Simulation summary

formula; symmetry; case; method; result; experiment
hafnium silicon selenide (HfSiSe); P4/nmm; (001)-plane biaxial strain: +2%; DFT (r2SCAN); mean atomic volume 18 Å³/atom; unstrained HfSiSe (P4/nmm): volume = 18.27 Å³/atom (diffraction)
Ag₂AuBi; F4̄3m; -; PET-OMat-S (machine-learned potential); lowest zone-center optical phonon frequency (negative if imaginary) 42.25 cm^-1; -
CoMnSi; F4̄3m; -; MACE-MPA-0 (machine-learned potential); E_form -0.1 eV/atom; -
O₃Sn₂Zn; -; nanosheet; DFT (PBE); "a 5.509 Å; unit cell dimension b 16.62 Å; mean nearest-neighbour (NN) spacing 2.136 Å; vertical distance between the top and bottom atoms 2.309 Å"; -
ordered Sn₀.₁Si₀.₄Ge₀.₅; Cm; ε_[001] = +4.5%, uniaxial; SevenNet-l3i5 (machine-learned potential); "strain energy 13.20 meV/atom; uniaxial stress σ (positive in tension) 4.058 GPa"; -
ordered Mg₀.₂₅Zn₀.₇₅O; P3m1; ε_[0001] = +3%, uniaxial; PBEsol0; calculated lowest direct band-gap energy E_dir 3.453 eV; Mg0.25Zn0.75O (alloy, wurtzite, P63mc): band gap = 3.8 eV (film, 300 K, optical absorption)
MoN₂Ti; P6₃/mmc; +2% equibiaxial strain in (0001), other strain components zero; DFT (PBE); calculated band gap Eg 0.0 eV; -
BCInO; -; nanosheet; DFT (r2SCAN); calculated band gap Eg 1.1 eV; -